Relaxed structures from a DFT study of Sc on Al's site in Y3Al5O12 (Ia-3d)

They can include metastable forms and reference structures, such as a clean host or a free molecule. Learned potentials proposed many of the starting structures, and made any amorphous part.

A periodic cell (Al19O48ScY12), relaxed in r2SCAN with forces of up to 0.14 eV/Å left:
80
Lattice="6.0052 6.0052 -6.0052 6.0052 6.0052 6.0052 6.0052 -6.0052 -6.0052" pbc="T T T"
O 11.637 0.697 -10.091
Al 10.497 0.007 -8.947
O 13.237 2.413 -8.635
O 9.351 1.218 -8.376
Al 12.01 2.999 -7.513
O 8.415 3.385 -7.213
O 7.786 -0.385 -6.614
O 6.705 -4.084 -6.383
O 11.406 1.782 -6.391
O 12.61 4.211 -6.376
Al 9.006 -1.503 -6.009
Y 8.995 1.496 -6.012
Al 9.071 4.49 -6
Y 14.974 4.495 -6.026
O 6.633 1.764 -5.64
O 10.218 -0.366 -5.407
O 13.774 6.373 -5.38
O 7.927 5.63 -5.309
O 8.419 -2.623 -4.782
O 14.412 2.636 -4.792
O 9.644 3.343 -4.791
Y 6.027 -2.964 -4.498
Al 5.998 2.942 -4.491
Y 12.011 2.993 -4.506
O 6.373 -0.599 -4.215
O 12.379 0.629 -4.244
O 11.623 5.4 -4.228
O 8.64 1.216 -3.607
O 15.397 4.8 -3.598
O 9.385 7.231 -3.597
O 7.213 3.597 -3.387
O 13.227 8.407 -3.375
O 4.789 2.368 -3.344
Y 4.506 0.003 -2.995
Al 7.509 0.002 -3.002
Y 10.502 -0.021 -3.043
Al 9.01 3.003 -3.005
Al 15.014 3.004 -3.004
Y 7.521 6.024 -2.962
Al 10.505 6.005 -3.007
Y 13.507 6.003 -3.017
O 13.228 3.639 -2.662
O 4.79 -2.401 -2.638
O 10.806 2.408 -2.622
O 8.63 -1.225 -2.415
O 2.621 1.208 -2.41
O 9.377 4.789 -2.403
O 6.39 0.605 -1.782
O 5.641 5.379 -1.763
O 11.643 6.606 -1.795
Y 6.01 3.017 -1.498
Al 12.018 3.065 -1.517
Y 11.99 8.968 -1.518
O 8.374 2.662 -1.219
O 3.606 3.371 -1.217
O 9.598 8.633 -1.228
O 10.09 0.376 -0.701
O 4.244 -0.367 -0.63
O 7.799 6.375 -0.601
O 11.384 4.244 -0.368
Al 6.007 0 -0.002
Y 3.043 1.513 0.019
Al 8.947 1.516 -0.009
Y 9.02 4.511 -0.001
Al 6.007 6.007 -0.001
Al 12.011 6.007 -0.003
Al 9.013 7.512 -0.001
O 5.405 1.793 0.364
O 6.612 4.227 0.384
O 11.314 10.089 0.373
O 10.232 6.392 0.604
O 9.604 2.622 1.203
Al 6.007 3.006 1.501
O 8.668 4.788 2.365
O 4.78 3.594 2.621
Al 7.524 5.999 2.938
Al 3.004 3.003 3
Al 9.008 3.002 3
O 6.384 5.308 4.081
Sc 6.006 6.006 6.002

A periodic cell (Al19O48ScY12, charge +2), relaxed in r2SCAN with forces of up to 0.14 eV/Å left:
80
Lattice="6.0052 6.0052 -6.0052 6.0052 6.0052 6.0052 6.0052 -6.0052 -6.0052" pbc="T T T"
O 11.507 -0.367 -10.322
Al 10.386 -0.237 -8.853
O 13.16 2.305 -8.712
O 9.445 1.178 -8.45
Al 12.006 2.968 -7.523
O 8.455 3.372 -7.248
O 7.771 -0.307 -6.601
O 11.395 1.782 -6.383
O 12.61 4.202 -6.39
O 6.664 -3.979 -6.295
Al 8.979 -1.467 -6.013
Y 9.041 1.519 -6.017
Al 9.088 4.5 -6.023
Y 14.859 4.514 -6.023
O 6.548 1.913 -5.671
O 10.222 -0.36 -5.43
O 7.918 5.659 -5.379
O 13.778 6.402 -5.385
O 5.32 4.42 -5.174
O 8.42 -2.58 -4.766
O 14.375 2.617 -4.79
O 9.634 3.362 -4.788
Y 6.096 -2.7 -4.5
Y 11.995 2.989 -4.495
Al 6.037 2.921 -4.363
O 12.367 0.616 -4.255
O 6.368 -0.486 -4.231
O 11.631 5.407 -4.232
O 8.641 1.219 -3.626
O 15.229 4.719 -3.572
O 9.374 7.237 -3.581
O 13.263 8.41 -3.392
O 4.772 2.383 -3.296
O 7.257 3.581 -3.32
Y 10.469 -0.059 -3.108
Al 3.078 -3.019 -3.035
Y 4.488 0.041 -2.962
Al 7.509 0.036 -2.984
Al 9.036 2.986 -2.984
Al 14.935 2.967 -2.979
Y 7.568 5.935 -2.976
Al 10.514 6.019 -3.016
Y 13.477 6.02 -3.028
Al 9.015 9.003 -3.004
O 4.83 -2.351 -2.647
O 10.793 2.377 -2.599
O 13.177 3.626 -2.639
O 8.573 -1.252 -2.425
O 2.569 1.19 -2.378
O 9.399 4.794 -2.406
O 6.395 0.631 -1.768
O 5.671 5.393 -1.76
O 11.636 6.667 -1.814
Y 12.066 8.96 -1.599
Al 11.963 3.114 -1.506
Y 6.036 2.994 -1.44
O 8.408 2.661 -1.191
O 3.581 3.398 -1.21
O 9.653 8.71 -1.176
O 10.11 0.325 -0.723
O 4.256 -0.346 -0.63
O 7.815 6.386 -0.627
O 11.372 4.333 -0.389
Sc 12.107 0.147 -0.242
Al 6.002 0.007 -0.001
Al 9.002 1.507 -0.007
Y 9.031 4.524 0.005
Al 6.023 6.019 -0.008
Al 11.977 6.097 -0.026
Al 9.017 7.528 -0.003
Y 3.091 1.542 0.057
O 5.403 1.799 0.385
O 6.629 4.236 0.388
O 10.229 6.425 0.616
O 9.74 2.576 1.202
Al 6.023 3.017 1.495
O 8.698 4.771 2.335
O 4.787 3.584 2.618
Al 7.537 5.975 2.877
O 6.393 5.249 4.027

A periodic cell (Al19O48ScY12), relaxed in r2SCAN with forces of up to 0.27 eV/Å left:
80
Lattice="6.0052 6.0052 -6.0052 6.0052 6.0052 6.0052 6.0052 -6.0052 -6.0052" pbc="T T T"
O 11.62 0.596 -10.231
Al 10.511 -0.004 -9.002
O 13.188 2.409 -8.644
O 9.398 1.224 -8.405
Al 11.987 3 -7.51
O 8.415 3.366 -7.214
O 7.834 -0.361 -6.589
O 6.6 -4.22 -6.366
O 11.389 1.796 -6.362
O 12.644 4.201 -6.414
Al 9.035 -1.497 -5.998
Al 6.048 0.015 -5.976
Al 12.005 0.003 -5.993
Y 9.015 1.509 -5.982
Al 9.003 4.504 -5.999
Y 15.018 4.49 -6.015
Al 12.053 5.984 -6.023
O 6.639 1.798 -5.586
O 10.239 -0.366 -5.377
O 7.771 5.617 -5.408
O 13.84 6.36 -5.411
O 8.379 -2.593 -4.797
O 14.42 2.632 -4.785
O 9.602 3.404 -4.753
Y 6.002 -2.99 -4.505
Al 5.982 2.999 -4.489
Y 12.046 2.995 -4.509
O 11.812 5.306 -4.274
O 6.373 -0.604 -4.207
O 12.383 0.605 -4.207
O 9.211 7.274 -3.69
O 8.644 1.208 -3.598
O 15.404 4.774 -3.595
O 4.778 2.376 -3.359
O 7.183 3.589 -3.355
O 13.25 8.414 -3.382
Al 3.011 -2.999 -3.003
Al 8.969 -2.984 -3.014
Y 4.502 -0.004 -2.997
Al 7.509 -0.003 -2.997
Y 10.516 -0.003 -2.997
Al 3.011 2.993 -2.99
Al 8.969 2.978 -2.979
Y 7.436 6.002 -2.996
Sc 10.516 6.002 -2.997
Y 13.575 6 -2.998
O 4.777 -2.382 -2.634
O 10.793 2.419 -2.631
O 13.25 3.589 -2.611
O 8.645 -1.214 -2.396
O 2.633 1.206 -2.389
O 9.21 4.73 -2.303
O 6.373 0.598 -1.786
O 5.615 5.403 -1.768
O 11.812 6.698 -1.721
Y 6.004 2.985 -1.488
Al 12.018 3.001 -1.498
Y 12.045 9.01 -1.486
O 8.379 2.586 -1.197
O 3.627 3.361 -1.198
O 9.601 8.601 -1.24
O 4.224 -0.37 -0.576
O 10.239 0.359 -0.617
O 7.771 6.386 -0.585
O 11.42 4.245 -0.396
Y 2.971 1.506 0.001
Al 9.035 1.49 0.004
Y 8.976 4.492 0.01
Al 9.003 7.5 0.005
Al 12.006 12 0
O 5.414 1.754 0.407
O 6.6 4.214 0.373
O 11.389 10.208 0.368
O 10.229 6.369 0.586
O 9.632 2.637 1.209
Al 6.013 2.997 1.51
O 8.638 4.792 2.4
O 4.788 3.579 2.642
Al 7.508 6.002 3.008
O 6.378 5.393 4.218

A periodic cell (Al19O48ScY12, charge +2), relaxed in r2SCAN with forces of up to 0.35 eV/Å left:
80
Lattice="6.0052 6.0052 -6.0052 6.0052 6.0052 6.0052 6.0052 -6.0052 -6.0052" pbc="T T T"
O 11.649 0.624 -10.211
Al 10.519 0.024 -9.001
Al 9.03 3.042 -8.965
O 13.293 2.387 -8.665
O 9.391 1.244 -8.388
Al 12.03 3.003 -7.524
O 8.421 3.383 -7.175
O 7.831 -0.372 -6.533
O 6.648 -4.217 -6.362
O 11.388 1.782 -6.411
O 12.587 4.227 -6.354
Al 9.034 -1.51 -5.957
Al 6.07 0.034 -5.956
Al 11.988 0.007 -5.997
Y 9.003 1.513 -5.976
Al 9.034 4.536 -5.955
Y 15.021 4.523 -5.968
Al 6.01 5.999 -5.983
O 6.623 1.798 -5.58
O 10.239 -0.366 -5.36
O 7.8 5.679 -5.367
O 13.762 6.357 -5.401
O 14.413 2.653 -4.789
O 8.505 -2.731 -4.736
O 9.643 3.426 -4.712
Y 12.035 2.88 -4.565
Y 5.985 -3.011 -4.52
Al 5.965 3.015 -4.507
O 11.467 5.676 -4.36
O 6.384 -0.648 -4.228
O 12.356 0.64 -4.181
O 10.141 6.31 -4.054
O 8.652 1.222 -3.617
O 15.379 4.832 -3.613
O 4.755 2.414 -3.378
O 7.177 3.6 -3.393
O 13.228 8.453 -3.385
Y 4.481 0.034 -3.056
Al 7.486 0.045 -3.035
Y 10.513 0.025 -2.964
Al 8.885 2.945 -2.957
Al 15.026 3.057 -3.03
Y 7.499 5.981 -2.98
Y 13.583 6.167 -3.048
Al 8.967 -2.787 -2.924
O 4.826 -2.404 -2.658
O 13.062 3.806 -2.715
O 10.77 2.532 -2.607
Sc 10.848 5.123 -2.493
O 8.608 -1.128 -2.351
O 2.569 1.294 -2.411
O 9.024 4.682 -2.128
O 6.343 0.638 -1.859
O 5.652 5.407 -1.798
O 11.805 6.661 -1.712
Al 12.082 2.942 -1.498
Y 5.98 3.055 -1.516
Y 12.021 8.997 -1.489
O 9.577 8.625 -1.256
O 8.303 2.547 -1.18
O 3.542 3.411 -1.244
O 4.205 -0.365 -0.716
O 10.232 0.39 -0.588
O 7.74 6.423 -0.552
O 11.396 4.249 -0.491
Al 5.999 0.06 -0.148
Y 3.039 1.481 -0.1
Al 8.997 1.492 0.022
Al 9.008 7.503 -0.004
Y 8.855 4.481 0.118
O 5.398 1.845 0.275
O 6.568 4.247 0.404
O 11.381 10.228 0.362
O 10.22 6.351 0.583
O 9.612 2.635 1.231
Al 5.959 2.995 1.499
O 8.632 4.813 2.451
O 4.75 3.583 2.662
Al 7.493 6.022 3.032
O 6.365 5.416 4.236

A periodic cell (Al19O48ScY12, charge +4), relaxed in r2SCAN with forces of up to 0.41 eV/Å left:
80
Lattice="6.0052 6.0052 -6.0052 6.0052 6.0052 6.0052 6.0052 -6.0052 -6.0052" pbc="T T T"
O 11.654 0.622 -10.204
Al 10.522 0.014 -9.003
O 13.29 2.396 -8.647
O 9.401 1.243 -8.386
Al 12.021 3.009 -7.515
O 8.417 3.38 -7.176
O 7.825 -0.366 -6.531
O 11.389 1.772 -6.413
O 6.654 -4.235 -6.346
O 12.558 4.24 -6.33
Al 9.026 -1.524 -5.96
Al 11.982 -0.006 -6.004
Y 9.017 1.513 -5.992
Al 9.037 4.534 -5.983
Y 15.011 4.521 -5.974
Al 6.008 5.997 -5.966
Al 6.072 0.039 -5.931
O 6.624 1.798 -5.585
O 10.232 -0.385 -5.363
O 13.73 6.373 -5.398
O 7.843 5.682 -5.333
O 14.405 2.649 -4.795
O 8.497 -2.741 -4.741
O 9.671 3.451 -4.715
Y 12.07 2.824 -4.569
Y 5.995 -3.019 -4.5
Al 5.967 3.017 -4.51
O 11.382 5.653 -4.367
O 6.381 -0.648 -4.222
O 12.348 0.609 -4.193
O 10.254 6.378 -3.964
O 8.661 1.228 -3.639
O 15.371 4.832 -3.627
O 4.755 2.407 -3.388
O 7.178 3.602 -3.395
O 13.228 8.454 -3.382
Y 4.476 0.041 -3.062
Al 15.047 3.054 -3.053
Y 13.62 6.186 -3.052
Al 3.023 -2.958 -2.961
Y 10.512 0.012 -2.952
Al 7.493 0.055 -3.047
Al 8.885 2.943 -2.994
Y 7.473 5.995 -2.956
Al 8.952 -2.772 -2.923
O 4.814 -2.401 -2.65
O 12.995 3.857 -2.715
O 10.771 2.512 -2.601
O 2.544 1.311 -2.43
Sc 10.921 5.041 -2.415
O 8.6 -1.116 -2.342
O 9.057 4.664 -2.175
O 6.356 0.671 -1.868
O 5.642 5.393 -1.794
O 11.81 6.653 -1.715
Al 12.092 2.905 -1.488
Y 5.956 3.062 -1.518
Y 12.02 9.019 -1.487
O 3.522 3.417 -1.266
O 9.582 8.63 -1.264
O 8.315 2.553 -1.201
O 4.202 -0.345 -0.716
O 10.225 0.389 -0.581
O 7.744 6.414 -0.569
O 11.405 4.232 -0.481
Al 5.998 0.068 -0.187
Y 3.001 1.497 -0.143
Al 8.997 1.491 0.028
Al 9.008 7.51 -0.017
Y 8.851 4.497 0.147
O 5.38 1.837 0.291
O 6.573 4.237 0.394
O 11.389 10.238 0.369
O 10.219 6.351 0.57
O 9.606 2.638 1.227
Al 5.957 3.003 1.502
O 8.633 4.816 2.446
O 4.743 3.583 2.66
Al 7.487 6.015 3.028
O 6.375 5.415 4.25

A periodic cell (Al19O48ScY12, charge -2), relaxed in r2SCAN with forces of up to 0.21 eV/Å left:
80
Lattice="6.0052 6.0052 -6.0052 6.0052 6.0052 6.0052 6.0052 -6.0052 -6.0052" pbc="T T T"
O 11.606 0.591 -10.245
Al 10.508 -0.001 -9.01
O 13.191 2.426 -8.639
O 9.407 1.234 -8.417
Al 11.984 3.004 -7.517
O 8.424 3.38 -7.225
O 7.827 -0.367 -6.588
O 6.592 -4.221 -6.389
O 11.393 1.796 -6.38
O 12.639 4.208 -6.431
Al 9.035 -1.489 -6.008
Al 6.045 0.016 -5.982
Al 12.006 0.009 -5.999
Y 9.011 1.51 -5.995
Al 9.005 4.508 -6.004
Y 15.018 4.493 -6.019
O 6.633 1.797 -5.583
O 10.244 -0.368 -5.391
O 7.765 5.609 -5.429
O 13.834 6.371 -5.427
O 8.38 -2.571 -4.801
O 14.429 2.625 -4.791
O 9.599 3.415 -4.755
Y 6.005 -2.999 -4.52
Al 5.978 3.001 -4.497
Y 12.037 3.006 -4.51
O 11.81 5.315 -4.298
O 6.378 -0.595 -4.215
O 12.395 0.602 -4.217
O 9.207 7.3 -3.704
O 8.636 1.211 -3.604
O 15.411 4.771 -3.598
O 4.772 2.385 -3.373
O 7.186 3.58 -3.376
O 13.252 8.427 -3.4
Al 8.967 -2.976 -3.023
Y 4.494 0 -3.006
Al 7.508 0.001 -3.005
Y 10.518 0 -3.005
Al 3.007 2.995 -2.997
Al 8.968 2.977 -2.986
Y 7.455 6.004 -3.005
Sc 10.508 6.005 -3.003
Y 13.561 6.004 -3.003
O 4.773 -2.386 -2.637
O 10.783 2.418 -2.621
O 13.252 3.582 -2.61
O 8.635 -1.211 -2.404
O 2.628 1.213 -2.403
O 9.207 4.711 -2.307
O 6.378 0.595 -1.795
O 5.601 5.414 -1.769
O 11.81 6.697 -1.712
Y 6.005 2.999 -1.493
Al 12.012 3.008 -1.506
Y 12.037 9.004 -1.5
O 9.597 8.596 -1.254
O 8.379 2.571 -1.208
O 3.617 3.378 -1.21
O 4.23 -0.38 -0.587
O 10.243 0.366 -0.619
O 7.765 6.4 -0.581
O 11.421 4.253 -0.409
Al 6.046 -0.016 -0.028
Y 2.967 1.509 0.005
Al 9.036 1.489 -0.003
Y 8.978 4.497 -0.01
Al 9.005 7.502 -0.006
O 5.415 1.753 0.404
O 6.594 4.22 0.378
O 11.392 10.213 0.37
O 10.235 6.386 0.584
O 9.622 2.626 1.206
Al 6.007 2.997 1.502
O 8.632 4.791 2.398
O 4.777 3.586 2.615
Al 9.013 3.01 2.992
Al 7.51 6.005 3.001
O 6.389 5.403 4.213
Al 6 5.995 5.995

A periodic cell (Al19O48ScY12, charge -1, atomic moments summing to 0.7 μB), relaxed in r2SCAN with forces of up to 0.21 eV/Å left:
80
Lattice="6.0052 6.0052 -6.0052 6.0052 6.0052 6.0052 6.0052 -6.0052 -6.0052" pbc="T T T"
O 11.615 0.591 -10.234
Al 10.51 -0.003 -9.002
O 13.189 2.417 -8.639
O 9.405 1.229 -8.407
Al 11.987 3.001 -7.508
O 8.422 3.37 -7.214
O 7.832 -0.365 -6.584
O 6.597 -4.222 -6.373
O 11.391 1.795 -6.367
O 12.643 4.203 -6.417
Al 9.035 -1.494 -6
Al 6.048 0.013 -5.974
Al 12.007 0.005 -5.992
Y 9.013 1.506 -5.985
Al 9.005 4.505 -5.996
Y 15.02 4.492 -6.013
O 6.637 1.795 -5.581
O 10.242 -0.368 -5.38
O 7.77 5.613 -5.416
O 13.838 6.364 -5.414
O 8.38 -2.583 -4.795
O 14.426 2.629 -4.785
O 9.601 3.406 -4.751
Y 6.003 -2.995 -4.511
Al 5.981 2.998 -4.49
Y 12.042 2.998 -4.504
O 11.816 5.307 -4.282
O 6.375 -0.602 -4.206
O 12.389 0.602 -4.208
O 9.205 7.29 -3.697
O 8.642 1.206 -3.599
O 15.409 4.77 -3.593
O 4.776 2.38 -3.363
O 7.184 3.581 -3.361
O 13.251 8.419 -3.386
Al 3.009 -2.998 -3.005
Al 8.968 -2.98 -3.015
Y 4.498 -0.003 -2.998
Al 7.509 -0.003 -2.997
Y 10.519 -0.003 -2.996
Al 3.009 2.992 -2.989
Al 8.968 2.973 -2.979
Y 7.453 6.002 -2.997
Sc 10.507 6.001 -2.996
Y 13.573 6.001 -2.996
O 4.776 -2.386 -2.631
O 10.788 2.417 -2.622
O 13.251 3.584 -2.607
O 8.642 -1.212 -2.395
O 2.631 1.208 -2.393
O 9.204 4.714 -2.297
O 6.375 0.595 -1.787
O 5.609 5.408 -1.765
O 11.815 6.697 -1.712
Y 6.004 2.989 -1.485
Al 12.016 3.003 -1.498
Y 12.042 9.007 -1.487
O 8.378 2.577 -1.198
O 3.623 3.368 -1.201
O 9.6 8.599 -1.243
O 4.229 -0.378 -0.576
O 10.242 0.361 -0.613
O 7.769 6.392 -0.578
O 11.421 4.248 -0.4
Al 6.049 -0.02 -0.019
Y 2.971 1.507 0.005
Al 9.036 1.488 0.005
Y 8.979 4.492 0.006
Al 9.005 7.5 0.003
Al 12.008 11.999 -0.002
O 5.415 1.751 0.411
O 6.597 4.215 0.378
O 11.391 10.21 0.373
O 10.233 6.377 0.588
O 9.628 2.63 1.212
Al 6.011 2.996 1.51
O 8.636 4.791 2.404
O 4.783 3.581 2.632
Al 7.509 6.002 3.008
O 6.384 5.397 4.219

A periodic cell (Al19O48ScY12, charge +3, atomic moments summing to 0.9 μB), relaxed in r2SCAN with forces of up to 0.53 eV/Å left:
80
Lattice="6.0052 6.0052 -6.0052 6.0052 6.0052 6.0052 6.0052 -6.0052 -6.0052" pbc="T T T"
O 11.658 0.614 -10.2
Al 10.521 0.012 -9.001
Al 9.031 3.041 -8.967
O 13.286 2.398 -8.652
O 9.405 1.241 -8.383
Al 12.018 3.012 -7.514
O 8.419 3.376 -7.179
O 7.833 -0.367 -6.541
O 11.393 1.77 -6.414
O 6.66 -4.248 -6.341
O 12.554 4.237 -6.324
Al 9.031 -1.512 -5.957
Al 11.979 -0.012 -5.998
Y 9.014 1.514 -5.966
Al 9.036 4.524 -5.981
Y 15.011 4.518 -5.965
Al 6.008 5.985 -5.962
Al 6.081 0.046 -5.949
O 6.625 1.799 -5.585
O 10.234 -0.373 -5.355
O 13.729 6.36 -5.388
O 7.854 5.686 -5.32
O 14.412 2.642 -4.794
O 8.501 -2.744 -4.741
O 9.681 3.457 -4.709
Y 12.063 2.814 -4.565
Y 5.986 -3.018 -4.504
Al 5.973 3.011 -4.504
O 11.385 5.695 -4.368
O 6.388 -0.65 -4.238
O 12.353 0.608 -4.185
O 10.244 6.366 -4.02
O 8.662 1.233 -3.624
O 15.371 4.831 -3.619
O 4.755 2.408 -3.383
O 7.178 3.602 -3.387
O 13.227 8.445 -3.384
Y 4.487 0.031 -3.08
Al 7.491 0.054 -3.054
Y 10.511 0.022 -2.952
Al 8.886 2.953 -2.966
Al 15.042 3.055 -3.047
Y 13.617 6.179 -3.014
Al 8.953 -2.77 -2.922
Y 7.471 5.988 -2.936
O 4.819 -2.395 -2.652
O 13.017 3.83 -2.716
O 10.783 2.513 -2.598
O 2.55 1.299 -2.433
Sc 10.918 5.03 -2.404
O 8.602 -1.117 -2.346
O 9.069 4.7 -2.176
O 6.346 0.654 -1.883
O 5.639 5.389 -1.791
O 11.792 6.641 -1.729
Al 12.105 2.888 -1.488
Y 5.982 3.046 -1.519
Y 12.021 8.993 -1.489
O 3.527 3.418 -1.259
O 9.573 8.625 -1.262
O 8.315 2.558 -1.182
O 4.203 -0.349 -0.71
O 10.222 0.383 -0.569
O 7.739 6.41 -0.557
O 11.415 4.219 -0.493
Al 6.008 0.07 -0.206
Y 3.005 1.496 -0.161
Al 8.984 1.492 0.028
Al 9.011 7.496 -0.015
Y 8.845 4.474 0.118
O 5.385 1.835 0.288
O 6.571 4.237 0.396
O 11.389 10.226 0.368
O 10.224 6.338 0.564
O 9.61 2.63 1.236
Al 5.963 3.001 1.499
O 8.633 4.81 2.443
O 4.745 3.568 2.661
Al 7.488 6.004 3.031
O 6.374 5.412 4.254

A periodic cell (Al39O96ScY24), relaxed in r2SCAN:
160
Lattice="0 0 -12.0104 0 12.0104 0 12.0104 0 0" pbc="T T T"
Y 3.046 1.513 -11.985
Y 9.01 4.512 -12.006
Al 9.002 7.507 -12.009
Al 3.064 10.497 -12.004
O 5.402 1.794 -11.638
O 6.607 4.222 -11.639
O 0.628 7.766 -11.643
O 11.315 10.092 -11.637
O 7.766 0.367 -11.384
O 4.22 5.639 -11.409
O 10.226 6.39 -11.4
O 1.919 11.637 -11.315
O 9.6 2.624 -10.803
O 2.426 3.388 -10.775
O 8.402 8.641 -10.793
O 3.635 9.351 -10.793
Y 0.026 3.046 -10.496
Al 6.006 3.012 -10.505
Al 12.004 8.947 -10.496
Y 6.005 8.997 -10.504
O 0.372 5.402 -10.216
O 6.375 6.611 -10.221
O 5.622 11.399 -10.225
O 11.637 0.697 -10.092
O 3.388 1.235 -9.585
O 8.639 4.79 -9.614
O 2.634 7.219 -9.61
O 9.387 10.804 -9.6
O 7.219 2.401 -9.378
O 4.8 3.622 -9.369
O 10.793 8.376 -9.351
O 1.207 9.6 -9.387
Y 1.513 0.025 -8.966
Al 4.504 -0.001 -9.002
Al 3.018 3.017 -8.993
Al 9.006 3.001 -9.009
Al 1.506 6.005 -8.999
Y 4.506 6.009 -9.003
Al 7.506 6.003 -9.007
Y 10.505 6.006 -8.997
Al 3.001 9.005 -9.009
Al 9.01 9.009 -9.005
Y 7.498 12.006 -9.01
Al 10.496 0.007 -8.947
O 1.236 2.426 -8.623
O 10.793 3.609 -8.64
O 4.791 8.401 -8.632
O 7.221 9.614 -8.638
O 9.351 1.218 -8.376
O 2.642 4.8 -8.388
O 8.633 7.22 -8.4
O 3.37 10.793 -8.402
O 5.64 0.601 -7.791
O 6.375 5.402 -7.791
O 0.372 6.607 -7.788
O 11.644 11.383 -7.766
Al -0.001 3.008 -7.507
Y 6.009 3.007 -7.505
Y 0.004 9.01 -7.498
Al 6.008 9.007 -7.505
O 3.623 2.641 -7.211
O 8.4 3.379 -7.219
O 2.397 8.638 -7.22
O 9.611 9.378 -7.219
O 1.795 0.372 -6.609
O 10.222 5.636 -6.61
O 4.22 6.376 -6.609
O 7.789 11.639 -6.607
O 11.4 1.785 -6.389
O 0.602 4.22 -6.372
O 6.61 7.791 -6.375
O 5.4 10.222 -6.374
Al 0 0 -6.005
Al 6.006 0 -6.005
Al 3.012 1.505 -6.005
Y 8.998 1.507 -6.006
Y 3.007 4.505 -6.002
Al 9.007 4.506 -6.003
Al 0 6.005 -6.005
Al 6.006 6.005 -6.005
Al 3.004 7.505 -6.007
Y 9.004 7.506 -6.008
Y 3.014 10.504 -6.004
Al 8.999 10.505 -6.005
O 6.611 1.789 -5.636
O 5.401 4.22 -5.635
O 11.409 7.791 -5.638
O 0.611 10.226 -5.621
O 4.222 0.372 -5.404
O 7.791 5.635 -5.401
O 1.789 6.375 -5.4
O 10.216 11.639 -5.402
O 2.401 2.633 -4.792
O 9.614 3.373 -4.79
O 3.611 8.632 -4.791
O 8.388 9.37 -4.799
Al 6.003 3.004 -4.505
Y 12.007 3.001 -4.512
Al 0.002 9.003 -4.503
Y 6.002 9.004 -4.505
O 0.367 0.627 -4.244
O 11.64 5.404 -4.222
O 5.636 6.609 -4.219
O 6.372 11.409 -4.219
O 8.642 1.218 -3.608
O 3.378 4.791 -3.611
O 9.37 7.211 -3.622
O 2.66 10.794 -3.634
O 4.79 2.397 -3.372
O 7.22 3.611 -3.379
O 1.218 8.402 -3.369
O 10.775 9.585 -3.387
Al 1.514 12.004 -3.064
Y 4.513 0.005 -3
Al 7.507 0.002 -3.008
Al 3.001 3.001 -3.005
Al 9.01 3.005 -3.001
Y 1.507 6.004 -3.013
Al 4.506 6.008 -3.004
Y 7.505 6.002 -3.007
Al 10.506 6.005 -3.011
Al 3.006 9.01 -3.001
Al 8.993 8.993 -3.017
Y 10.497 11.986 -3.046
O 1.218 3.635 -2.66
O 10.804 2.411 -2.624
O 7.211 8.389 -2.641
O 4.792 9.611 -2.633
O 2.624 1.207 -2.41
O 9.377 4.792 -2.401
O 3.372 7.221 -2.397
O 8.623 10.775 -2.425
O 0.373 11.314 -1.919
O 6.39 0.611 -1.785
O 5.636 5.399 -1.789
O 11.639 6.609 -1.794
Y 6.006 3.013 -1.506
Al 0.007 3.064 -1.514
Al 6.005 8.999 -1.505
Y 11.986 8.965 -1.512
O 8.376 2.66 -1.217
O 3.609 3.37 -1.218
O 9.585 8.623 -1.235
O 2.411 9.387 -1.207
O 10.092 0.374 -0.696
O 1.785 5.621 -0.611
O 7.791 6.372 -0.601
O 4.245 11.644 -0.627
O 0.696 1.919 -0.373
O 11.384 4.245 -0.367
O 5.404 7.789 -0.372
O 6.609 10.216 -0.372
Sc 0 0 0
Al 6.006 0 0
Al 8.947 1.515 -0.006
Al 3.009 4.504 -0.001
Al 0 6.005 0
Al 6.005 6.005 0
Y 3.001 7.498 -0.004
Y 8.965 10.497 -0.026

A periodic cell (Al19O48ScY12), relaxed in HSE06 with forces of up to 0.12 eV/Å left:
80
Lattice="6.0052 6.0052 -6.0052 6.0052 6.0052 6.0052 6.0052 -6.0052 -6.0052" pbc="T T T"
O 11.643 0.686 -10.102
Al 10.5 0.01 -8.952
O 13.234 2.414 -8.638
O 9.348 1.214 -8.378
Al 12.01 2.999 -7.513
O 8.416 3.383 -7.21
O 7.788 -0.382 -6.613
O 6.693 -4.095 -6.378
O 11.407 1.785 -6.389
O 12.612 4.209 -6.372
Al 9.005 -1.504 -6.009
Y 8.994 1.497 -6.015
Al 9.067 4.493 -5.998
Y 14.976 4.495 -6.028
O 6.631 1.767 -5.644
O 10.214 -0.363 -5.405
O 13.777 6.369 -5.382
O 7.916 5.635 -5.321
O 8.419 -2.627 -4.784
O 14.414 2.64 -4.795
O 9.642 3.341 -4.795
Y 6.027 -2.965 -4.499
Al 5.997 2.945 -4.494
Y 12.009 2.991 -4.505
O 6.37 -0.6 -4.21
O 12.375 0.627 -4.241
O 11.627 5.401 -4.225
O 8.646 1.212 -3.607
O 15.396 4.803 -3.597
O 9.381 7.229 -3.595
O 7.209 3.596 -3.386
O 13.223 8.407 -3.369
O 4.794 2.37 -3.342
Y 4.504 0.006 -2.993
Al 7.51 0.002 -3.001
Y 10.502 -0.022 -3.041
Al 3.004 3.004 -3.004
Al 9.01 3.003 -3.005
Y 7.52 6.025 -2.964
Al 10.506 6.005 -3.008
Y 13.509 6 -3.018
O 13.225 3.637 -2.664
O 4.795 -2.401 -2.642
O 10.809 2.409 -2.624
O 8.635 -1.222 -2.415
O 2.623 1.204 -2.411
O 9.373 4.793 -2.404
O 6.388 0.605 -1.785
O 5.643 5.381 -1.768
O 11.646 6.607 -1.799
Y 6.013 3.019 -1.5
Al 12.02 3.061 -1.515
Y 11.99 8.97 -1.517
O 8.376 2.663 -1.215
O 3.605 3.367 -1.214
O 9.598 8.636 -1.225
O 10.101 0.371 -0.689
O 4.24 -0.363 -0.628
O 7.802 6.372 -0.603
O 11.385 4.24 -0.366
Al 6.006 0.001 -0.002
Y 3.041 1.513 0.02
Al 8.951 1.513 -0.011
Y 9.021 4.509 0.001
Al 6.006 6.006 -0.001
Al 12.011 6.005 -0.003
Al 9.013 7.511 -0.001
O 5.405 1.798 0.361
O 6.611 4.223 0.381
O 11.326 10.1 0.368
O 10.229 6.389 0.604
O 9.603 2.623 1.2
Al 6.007 3.007 1.503
O 8.669 4.792 2.366
O 4.783 3.593 2.626
Al 7.52 5.997 2.942
Al 3.004 3.003 3
Al 9.008 3.003 3
O 6.378 5.319 4.093
Sc 6.006 6.006 6.002
